PET-MAD-S 1.6 (machine-learned potential) run on ordered CsCl0.5Br0.5 (P4/mmm) finished: atomic volume = 37.8 Å3/atom
DFT (PBEsol) run on zinc blende tantalum carbide finished: atomic volume = 13.7 Å3/atom; vs experiment: TaC (Fm-3m): volume 11.04 Å³/atom (diffraction)
DFT (PBEsol) run on FeIr2Ni (P-6m2) finished: atomic volume = 12.5 Å3/atom
DFT-LDA run on Al3NPAs (P3m1) finished: atomic volume = 17.1 Å3/atom